## Pb2Hg2STe3 (P3m1), on the lattice of Cd2Hg2STe3
DFT (r2SCAN) results
remark: doubtful: the gap is so narrow that the bands may be crossed or inverted
calculated smallest direct gap: 0.374 eV

## orthorhombic Cs3KRb2O6 (No. 44), +2.4% biaxial strain in the (001) plane
hybrid DFT (HSE06) results
calculated smallest direct gap: 3.100 eV
hole mass (harmonic mean over directions): 2.446 m_e
energy relative to the unstrained cell: 3.839 meV/atom
mean in-plane stress, positive in tension: 1.150 GPa

## tetragonal Mg2OS (No. 122)
DFT-PBEsol results
calculated smallest direct gap: 2.666 eV

## GeO2 (C2/m)
hybrid DFT (HSE06) results
calculated smallest direct gap: 5.599 eV
measured: GeO2 (rutile, P42/mnm): band gap = 4.68 eV

## orthorhombic SrYAgSe3 (No. 63), +1.5% biaxial strain in the (100) plane, other dimensions held
DFT (r2SCAN) results
calculated smallest direct gap: 1.980 eV

## β-GaS, +0.75% uniaxial strain along [11-20]
HSE06+D3 results
calculated smallest direct gap: 2.736 eV
hole mass (harmonic mean over directions): 0.542 m_e
energy relative to the unstrained cell: 0.403 meV/atom
uniaxial stress, positive in tension: 0.825 GPa
measured: unstrained GaS (P63/mmc): smallest direct gap = 2.92 eV (modulated reflectance at room temperature)

## WMo2S2Se4 (Cm), -3.6% biaxial strain in the (001) plane
GLLB-SC results
calculated smallest direct gap: 1.833 eV

## monoclinic C8H6S2 (No. 14)
GW (G0W0@PBEsol) results
calculated smallest direct gap: 4.454 eV

## orthorhombic Fr9Bi2Sb (No. 71), -2.25% biaxial strain in the (010) plane, other dimensions held
hybrid DFT (HSE06) results
calculated smallest direct gap: 0.604 eV
energy relative to the unstrained cell: 3.606 meV/atom
mean in-plane stress, positive in tension: -0.502 GPa

## rhombohedral Cd2Zn5Te7 (No. 160), +0.5% biaxial strain in the (0001) plane
hybrid DFT (HSE06) results
calculated smallest direct gap: 1.782 eV

## rhombohedral Na2ZrSeO6 (No. 148)
MS1 results
remark: doubtful: the cell isn't fully relaxed
calculated smallest direct gap: 2.291 eV

## Hf3Ti2O10 (R-3m)
hybrid DFT (HSE06) results
calculated smallest direct gap: 3.501 eV